DFT results

Within r²SCAN+U, CuO$_{7}$P$_{2}$Zn (space group P$\bar{1}$) is found to have an average atomic basin volume of copper from Bader analysis of 9.8 Å3, an average atomic basin volume of zinc from Bader analysis of 10.2 Å3, an average atomic basin volume of phosphorus from Bader analysis of 2.8 Å3 and an average atomic basin volume of oxygen from Bader analysis of 13.9 Å3.
CaScCr2O8 (space group I-4m2) was studied in r²SCAN+U, where its net magnetization equals 0.08 μB/atom.
Within DFT (r2SCAN), AlCuTi (space group P$\bar{6}$2m) is found to have a reflectivity for light of wavelength 450 nm of 50 %, a reflectivity for light of wavelength 550 nm of 54 %, a reflectivity for light of wavelength 633 nm of 56 % and a reflectivity for light of wavelength 650 nm of 57 %.
Co$_{2}$SiZr$_{2}$ (space group Cmmm) was studied in DFT (r2SCAN) (remark: metallic, and in good metals electrons carry most of the heat), where its Pugh's ratio B/G equals 2.17, its speed of sound (longitudinal) equals 5.38 km/s, its transverse acoustic velocity equals 2.87 km/s, its average sound velocity equals 3.21 km/s, its Debye temperature θ$_{D}$ equals 379 K and its κ$_{L}$,min equals 0.97 W/m·K.
BeFePt$_{2}$ (space group P4/mmm) was studied in DFT (r2SCAN), where its Im ε$_{inter}$ at ħω = 3 eV equals 17 and its Im ε$_{inter}$ at ħω = 5 eV equals 7.2.
B$_{12}$Cu$_{2}$Na$_{2}$O$_{21}$ (space group C2/c) was studied in DFT (r2SCAN), where its NN B–O separation equals 1.35 Å, its NN Cu–O separation equals 1.95 Å and its NN Na–O separation equals 2.34 Å.
Within r²SCAN+U, As$_{2}$BaNi$_{2}$O$_{8}$ (space group R$\bar{3}$) is found to have a Néel temperature of 13 K, a magnetic ordering temperature in the mean-field approximation of 28 K, a Weiss temperature of -6.6 K, a magnon bandwidth of 9.2 meV and a maximum magnon velocity v$_{max}$ of 3.5 km/s. In the lab, it shows a Néel temperature of 19 K (give or take 2, from the magnetic susceptibility).
FeI$_{6}$Zr (space group P$\bar{3}$1m) was studied in r²SCAN+U+rVV10, where its NN Fe–I separation equals 2.84 Å and its NN Zr–I separation equals 2.86 Å.
CaGa$_{2}$IrPd (space group P4/nmm) was studied in DFT (r2SCAN), where its N(E$_{F}$) including spin-orbit coupling equals 0.37 per eV per atom.
WAl (space group P4/nmm) was studied in DFT (r2SCAN), where its avg. Bader charge (W) equals -1.10 e and its avg. Bader charge (Al) equals 1.10 e.
Within r²SCAN+rVV10, Cs$_{2}$SeSn$_{2}$Te$_{2}$ (space group C2/m) is found to have an average electron effective mass of 1.80 mₑ.
Within DFT (r2SCAN), Ca$_{5}$SrZn$_{4}$ (space group P4/mmm) is found to have an electronic DOS at the Fermi energy of 0.75 per eV per atom.